At the GGA-PBEsol level, a (0 1 0) slab of In1 N5 Sc4 (Immm, #71) (6.8-Å-thick slab) shows an E_vac − E_VBM of 3.9 eV.
At the PET-OMat-S (machine-learned potential) level, brannerite cadmium metavanadate shows a cell volume per atom of 12 Å³/atom. Experiment gives it a volume of 12.01 Å³/atom (diffraction).
At the rev-vdW-DF2 level, a Mg_Li center in anhydrous lithium hydroxide (P4/nmm, #129) (on 1 of 16 sublattice sites) shows a ΔE_sub of 1.2 eV.
At the LDA level, a (0 1 0) slab of Ag3 Zn1 (C2/m, #12) (7.1-Å-thick slab) shows a density of states N(E) averaged over approximately E_F ± 0.2 eV of 0.335 states/eV per atom.
According to MACE-MPA-0 (machine-learned potential), Ge1 Sb2 Se2 Te2 (R-3m, #166) has a K_0 of 44 GPa.
At the GGA-PBE level, WC-type niobium(III) nitride shows a density of states N(E) averaged over approximately E_F ± 0.2 eV of 0.123 states/eV per atom.
At the rev-vdW-DF2 level, a freestanding sheet of boron nitride (P-6m2, #187) (layer count 2) shows a cleavage energy E_cl of 0.4 J/m².
According to GGA-PBEsol, a Fᵢ× center in chromic fluoride (R-3c, #167) (supercell of 32 atoms) has a total spin moment m_s of the cell of 23 μB and a highest spin moment of any atom of 2.822 μB.
According to GGA-PBEsol, a (1 1 0) slab of indium monoantimonide (13.8-Å-thick slab) has an E_vac − E_VBM of 4.5 eV. Experimentally, the (110) surface of InSb (F-43m) has an ionisation energy of 4.77 eV (single crystal, (110) face, 300 K, p-type, 5e14 cm-3, photoelectric emission).
According to GGA-PBE, vacancy-ordered double perovskite Cs2PtCl6 (Fm-3m) has a cell volume per atom of 32 Å³/atom. In experiments on Cs2PtCl6 (Fm-3m), the volume is 29.35 Å³/atom (diffraction).
At the GFN1-xTB (tight binding) level, a V_Se× center (site 1 of 4) in Mo3 S4 Se4 Ta1 (P3m1, #156) (supercell of 36 atoms) (remark: doubtful: it relaxed to a cell whose proportions differ from the given one's by over 8%) shows a density of states N(E) averaged over approximately E_F ± 0.4 eV of 0.296 states/eV per atom.
At the GGA-PBEsol level, a (1 0 0) slab of marcasite-type copper diselenide (9.9-Å-thick slab) shows a density of states N(E) averaged over approximately E_F ± 0.2 eV of 0.582 states/eV per atom.
According to PBE+D3(BJ), a freestanding sheet of rhombohedral tungsten(IV) sulfide (layer count 5) (remark: doubtful) has an E_vac − E_VBM of 4.8 eV. Experimentally, WS2 (R3m) has an ionisation energy of 5.74 eV (film, 1 layer).
At the r²SCAN level, a (010)-cut slab of Ge1 Si1 Ti2 (film thickness ~7 Å, plane indexed on the ordered lattice) shows a vacuum work function of 4.0 eV.
At the GGA-PBE level, Ag2 Nb1 O6 Ta1 (C2, #5) shows an average distance between Ag and its 4 nearest neighbours of 2.553 angstrom.
At the GGA-PBEsol level, a (1 0 0) slab of O6 Sr2 Ti1 Zr1 (I4/m, #87) (11.2-Å-thick slab) shows an E_vac − E_VBM of 6.2 eV.